First-principles data

HSE06 hybrid DFT run on tetragonal BiTl3Te4 (space group I4/mmm) (remark: without LO-TO splitting) finished: highest-frequency Γ mode without LO–TO splitting = 100 1/cm
SevenNet-0 (machine-learned potential) run on Al4N2PSb (space group Pm), +1% uniaxial strain along [001] finished: volume = 17 Å3/atom
RPA@r²SCAN run on Hf2MoAg (space group P4/mmm) finished: enthalpy of formation = -0.1 eV/atom
r2SCAN meta-GGA run on monoclinic Mg3CaSe4 (space group Cm) finished: enthalpy of formation = -1.6 eV/atom
HSE06 hybrid DFT run on Ca2ZrMnO6 (space group Fm-3m) (remark: not the ground state) finished: volume = 12 Å3/atom
Hartree-Fock run on ZnN6 (space group P21/c), +1% biaxial strain in the (001) plane finished: calculated E_gap = 12.6 eV
HSE06 hybrid DFT run on 2H-CuScO2 (space group P63/mmc), uniaxial strain ε = +1% along [0001] finished: calculated minimum direct band gap = 3.734 eV [lab value: unstrained CuScO2 (3-layer polytype, R-3m): optical gap = 3.88 eV (powder, UV-vis absorption spectra)]
rev-vdW-DF2 run on rhombohedral Ga2PtBa (space group R-3m) finished: electronic density of states near the Fermi level (within about 0.2 eV) = 0.809 states/eV per atom, mean Fermi velocity ⟨vF⟩ = 4.454 10⁵ m/s